Simulation summary

Task: estimate the PBEsol result for AgCuAl2 (No. 47) (on the lattice of AgCuIn2) (remark: without LO-TO splitting).
Answer: ω_max(Γ) 207 cm-1

Q: What does PBEsol give for Ga3V3N8 (No. 174)?
A: The atomic volume is 12.8 A^3/atom.

Q: What does rSCAN give for δ-MoN (No. 186)?
A: The near-Fermi-level density of states (DOS, window half-width ≈ 0.4 eV) is 0.383 states/eV per atom.

Task: estimate the revPBE+D3(BJ) result for InS (No. 12) (+1% biaxial strain in the (001) plane, other dimensions held) (remark: without LO-TO splitting).
Answer: ω_max(Γ) 291 cm-1
Experiment gives unstrained InS (Pnnm) a highest zone-centre phonon of 317.6 cm⁻¹ (single crystal, 300 K, Raman scattering).

Q: What does PBEsol give for ordered Al0.2Sc0.8N (No. 166)?
A: The ΔHf is -1.91 eV atom⁻¹.

Task: estimate the PBE result for CsAgO (No. 139) (+2% biaxial strain in the (001) plane, other dimensions held).
Answer: calculated lowest direct band-gap energy E_dir 1.371 eV

Task: estimate the revPBE result for LaAl4 (No. 139).
Answer: near-Fermi-level density of states (DOS, window half-width ≈ 0.2 eV) 0.505 states/eV per atom

Q: What does PW91 give for PdInSi (No. 107)?
A: The ΔHf is -0.10 eV atom⁻¹.

Task: estimate the SevenNet-l3i5 (machine-learned potential) result for PdRu3GeSi3 (Pm).
Answer: lowest ω_opt(Γ) (< 0 if imaginary) 82.23 cm-1

Q: What does PET-MAD-S 1.6 (machine-learned potential) give for NiSb2 (Pnnm) (+0.8% biaxial strain in the (010) plane)?
A: The atomic volume is 21.4 A^3/atom.
In experiments on unstrained NiSb2 (Pnnm), the volume is 20.95 Å³/atom (diffraction).

Q: What does PBEsol give for α-CsPbBr3?
A: The ne − no is 0.000.

Q: What does PBE give for YNi6Sn4Ge2 (No. 191)?
A: The calculated k-mesh bandgap (can be wider than the actual bandgap, values under 0.1 eV given as 0) is 0.00 eV.

Q: What does PBE+D3(BJ) give for Be3ZnO4 (No. 121)?
A: The atomic volume is 8.0 A^3/atom.

Task: estimate the MACE-MPA-0 (machine-learned potential) result for LaAl6 (No. 221).
Answer: lowest ω_opt(Γ) (< 0 if imaginary) -139.8 cm-1

Task: estimate the MACE-MPA-0 (machine-learned potential) result for HfNbO4 (No. 115).
Answer: elastic constant C11 354.8 GPa, elastic constant C12 249.4 GPa, elastic constant C13 90.15 GPa, elastic constant C33 287.3 GPa and elastic constant C44 -53.17 GPa

Task: estimate the PBE result for SiSn (P63mc).
Answer: atomic volume 27.9 A^3/atom